{"formula": "NbZrSi2O8", "sg": "I-4, tetragonal", "xc": "r2SCAN+rVV10", "remark": "doubtful", "N(E) within ~0.4 eV of E_F [states/eV per atom]": 0.235}
{"formula": "CdCl2-type NiCl2", "case": "ε_biax = +1% in the (0001) plane", "xc": "LDA", "largest single-site spin moment (m_max) [Bohr magnetons]": 1.410, "strain energy per atom [meV atom⁻¹]": 1.519, "mean in-plane stress (negative in compression) [GPa]": 1.352, "expt.": "unstrained NiCl2 (R-3m): ordered moment 2.11 μB (for Ni)"}
{"formula": "BAlPSb", "sg": "P3m1", "xc": "PBEsol", "wavenumber of the lowest-lying optical phonon at the Brillouin zone centre (negative if imaginary) [cm^-1]": 54.85}
{"formula": "AlP2N3", "sg": "P3m1", "xc": "PBE+D3(BJ)", "atomic volume [Å³ per atom]": 10.8}
{"formula": "MnHfO2Br2", "sg": "Cmm2, orthorhombic", "xc": "vdW-DF-cx", "magnetization M [μB/atom]": 0.00}
{"formula": "KFeSSe", "sg": "Cc, monoclinic", "case": "ε_biax = +1.2% in the (001) plane", "xc": "PBE", "remark": "not the ground state", "lattice parameter along the a axis [angstrom]": 7.259, "b lattice parameter [angstrom]": 11.69, "lattice parameter c [angstrom]": 5.468, "mass density [g/cm3]": 3.197, "average nearest-neighbour interatomic distance [angstrom]": 2.507, "minimum first-shell distance around Se [angstrom]": 2.329}
{"formula": "K2BiNbO6", "sg": "P4/mmm", "xc": "PBEsol", "remark": "doubtful", "N(E) within ~0.2 eV of E_F [states/eV per atom]": 0.157}
{"formula": "CsOs2O6", "sg": "Fd-3m, cubic", "case": "at 6 GPa", "xc": "r2SCAN", "lattice parameter along the a axis [angstrom]": 10.03, "mass density [g/cm3]": 8.034, "average nearest-neighbour interatomic distance [angstrom]": 2.025, "minimum first-shell distance around Os [angstrom]": 1.891, "maximum first-shell Os–neighbour separation r_max [angstrom]": 1.891, "ΔV/V [%]": -3.655, "expt.": "CsOs2O6 (beta-pyrochlore, cubic, Fd-3m) at ambient pressure: a = 10.148 Å (300 K, powder XRD)"}